First-principles data

* TaNbPt2Pd8 [C2/m], +3% uniaxial strain along [100]: CHGNet 0.3.0 (machine-learned potential) E_strain 2.411 meV per atom, tension-positive uniaxial stress 1.605 GPa
* RuNiSn4 [R-3m, No. 166]: DFT-HSE06 formation energy from the elements -0.18 eV atom⁻¹
* MgMoAu2 [P4/mmm, No. 123], lattice fixed to that of MgMoIr2: BLYP calculated band-gap energy 0.00 eV
* AlPt [Pm-3m, No. 221], lattice fixed to that of ScPt: DFT-r2SCAN K0 61 GPa
* Ti3SSe5 [P3m1, No. 156]: r²SCAN+D3(BJ) (remark: without LO-TO splitting) maximum zone-center phonon frequency (no LO-TO splitting) 357 cm⁻¹
* ordered PdNi2Zn0.5Cd2.5 [I4/mmm, No. 139], external pressure of 4.5 GPa: DFT-HSE06 D(E) averaged from about 0.4 eV below to about 0.4 eV above EF 0.272 states/eV per atom
* Na3NbS2Se2 [Fmm2]: r²SCANh calculated band-gap energy 2.39 eV
* CoPdNi4 [P3m1]: DFT-HSE06 calculated band-gap energy 0.00 eV
* ordered In0.5Al0.25Ga0.25Te [P1, No. 1]: BEEF-vdW electron effective mass 0.26 m₀
* ordered BeSn0.5Si0.5As2 [I-4, No. 82], under biaxial strain of -0.8% in the (110) plane: DFT-PBEsol E_strain 1.352 meV per atom, average in-plane stress (tensile positive) -1.347 GPa
* CaLaPdAu [F-43m]: MACE-MPA-0 (machine-learned potential) cell volume per atom 24.8 Å³/atom
* half-Heusler TiPtGe: WC calculated lowest direct bandgap 1.772 eV
* InGa5As6 [R3, No. 146]: MS-PBEl electron effective mass 0.02 m₀
* Cu2CdTiS2Se2 [Fmm2, No. 42]: LDA+U electron effective mass 0.82 m₀
* KSrHf2O6 [P4/mmm, No. 123]: SevenNet-0 (machine-learned potential) (remark: without LO-TO splitting) maximum zone-center phonon frequency (no LO-TO splitting) 707 cm⁻¹
* ordered Mg0.4Zn0.2Cd0.4O [Imm2, No. 44]: DFT-HSE06 K0 119 GPa
* BaAgSnSb [Cmcm, No. 63]: DFT-r2SCAN calculated band-gap energy 0.00 eV
* ordered MgHf0.5Zr0.5Au2 [P4/mmm, No. 123]: DFT-PBEsol formation energy from the elements -0.61 eV atom⁻¹
* ZrCu2Ga [Fm-3m]: WC cell volume per atom 14.5 Å³/atom
* ordered Mg0.5Cd0.25Zn0.25O [R-3m, No. 166], uniaxial ε_[0001] = +3%, ε⊥ = 0: DFT-PBEsol avg. NN distance rNN 2.171 Å, shortest center-to-vertex distance in the Mg coordination polyhedron 2.134 Å, longest Mg bond length in the first coordination shell 2.150 Å
* BaSrPH [P63mc, No. 186]: DFT-PBEsol Voigt–Reuss–Hill shear modulus 15.87 GPa, E_Hill 41.13 GPa, elastic modulus C11 56.27 GPa, elastic modulus C12 31.96 GPa, elastic modulus C13 20.28 GPa
* Ge2S3 [R-3], +2% uniaxial strain along [0001], other dimensions held: GAM calculated lowest direct bandgap 0.707 eV
* ordered Hg0.4Zn0.6S0.8Se0.2 [R3m, No. 160]: BLYP+D3(BJ) (remark: doubtful: it includes the strain energy of another functional's geometry) formation energy from the elements -0.66 eV atom⁻¹
* HfNiCuIn [F-43m, No. 216], (001) biaxial strain, ε∥ = -3%, ε⊥ = 0: DFT-r2SCAN avg. NN distance rNN 2.667 Å, shortest center-to-vertex distance in the Ni coordination polyhedron 2.667 Å, longest Ni bond length in the first coordination shell 2.667 Å
* Hf2TaN2 [R-3m, No. 166]: DFT-PBEsol basal-plane ρe-ph at 300 K 53.68 μΩ cm, c-axis resistivity due to electron-phonon scattering at 300 K 19.64 μΩ cm, e-ph coupling constant 0.725, electron mean free path (EMFP) at 300 K 3.811 nm
* MgAgZn2 [P4/mmm]: DFT (LDA) D(E) averaged from about 0.2 eV below to about 0.2 eV above EF 0.308 states/eV per atom, Fermi-surface average of vF 11.45 10⁵ m/s
* MoVS4 [P2/m, No. 10]: DFT (LDA) (remark: doubtful: it includes the strain energy of another functional's geometry) formation energy from the elements -0.90 eV atom⁻¹
* ordered EuCuSi0.5Ge0.5 [P-6m2, No. 187]: DFT-r2SCAN minimum optical phonon frequency ω_min at the Γ point (imaginary modes negative) 74.33 cm⁻¹
* Ir4Cu3 [R3, No. 146], external pressure of 20 GPa: DFT-r2SCAN a-axis length 6.863 Å, lattice constant c 6.394 Å, ρ 18.33 g/cm3, avg. NN distance rNN 2.565 Å, shortest center-to-vertex distance in the Ir coordination polyhedron 2.578 Å, longest Ir bond length in the first coordination shell 2.625 Å
* KBiS2 [P-3m1, No. 164]: DFT-r2SCAN cell volume per atom 27.6 Å³/atom [experiment: KBiS2 (R-3m): volume 27.18 Å³/atom (293 K, diffraction)]
* CrNi2 [Cmcm, No. 63], lattice fixed to that of WNi2: SevenNet-0 (machine-learned potential) minimum optical phonon frequency ω_min at the Γ point (imaginary modes negative) 75.18 cm⁻¹
* KInC2O6 [R-3, No. 148], under biaxial strain of +0.8% in the (0001) plane: DFT-r2SCAN total (electronic + ionic) dielectric constant 6.9